Computed values

| formula | space group | method | cell volume per atom [Å^3/atom] | expt. |
|---|---|---|---|---|
| aluminium | R$\bar{3}$m | GGA-PBEsol | 16.3 | Al (Fm-3m): volume 16.60 Å³/atom (diffraction) |
| ordered Ta$_{0.5}$Nb$_{0.5}$ | R$\bar{3}$m | MACE-MPA-0 (machine-learned potential) | 18.7 | - |
| Pt$_{4}$RhPdTa$_{6}$ | I4/mmm | GGA-PBEsol | 15.8 | - |
| CdZn4O5 | I-4 | GGA-PBEsol | 12.5 | - |
| MnAu2Ga | Fm-3m | GGA-PBEsol | 15.8 | - |
| Ga$_{4}$Ru$_{3}$Fe | P4/mmm | r²SCAN | 13.4 | - |
| Ag$_{6}$RbCsTe$_{4}$ | C2/m | GGA-PBEsol | 35.6 | - |
| Sr$_{3}$GeO | Imma | r²SCAN | 25.8 | Sr3GeO (Pnma): volume 25.73 Å³/atom (diffraction) |
| SnAg$_{2}$MgTe$_{3}$Se | Cm | HSE | 32.1 | - |
| Mo$_{3}$VNb | Cmcm | r²SCAN+rVV10 | 15.4 | - |
| Fe2P-type Pd$_{2}$Ge | - | GGA-PBEsol | 14.7 | - |
| Fe5Co3Pd2 | P4/mmm | r²SCAN | 12.4 | - |